compound & symmetry & system & functional & remark & result & experiment \\
\hline
HfRh & P4/mmm & - & PBEsol+DMFT & - & max. long-lived d moment (PM state) 0.099 μ_B; largest instantaneous d-shell moment m_inst 1.233 μ_B; mass enhancement m*/m 1.075 & - \\
C₅H₅Br₂N & Pca2₁ & - & rVV10 & without LO-TO splitting & highest Γ-point phonon frequency 3139 cm-1 & - \\
CH₄ & I4̄3m & - & HSE06+D3 & doubtful: two programs disagree under rVV10 & cell length a 4.545 Å & - \\
H₂TeNF₅ & P2₁ & - & rev-vdW-DF2 & - & cell length a 5.150 Å; b-axis length 8.873 Å; unit-cell parameter c 5.183 Å; density 3.613 g/cm^3; mean nearest-neighbour distance 1.604 Å; conventional-cell β 112.2 deg & a = 5.163, b = 9.083, c = 5.262 Å (single crystal, 160 K, single-crystal X-ray diffraction, on the paper's own axes) \\
Ir₄Zn₃Sn & I4/mmm & - & DFT-r2SCAN & - & density of electronic states g(E) within roughly 0.2 eV on either side of the Fermi level 0.239 states/eV per atom & - \\
Ni₂Cu₂Sn₃ & Amm2 & - & DFT-HSE06 & - & B_0 92 GPa & - \\
TiMo₃N₄ & P2/m & ε_biax = +1.5% in the (001) plane & DFT-PBEsol & - & density of electronic states g(E) within roughly 0.2 eV on either side of the Fermi level 0.448 states/eV per atom; energy difference ΔE with respect to the unstrained lattice 9.045 meV per atom; half-trace of the in-plane stress tensor (compression negative) 9.901 GPa & - \\
Sc2SSe2 & R3m & - & r²SCAN+D3(BJ) & - & hole effective mass (harmonic mean over directions) 0.857 m0; VRH shear modulus G 23.86 GPa; E_Hill 59.48 GPa; stiffness matrix element C11 114.2 GPa; stiffness matrix element C12 29.45 GPa & - \\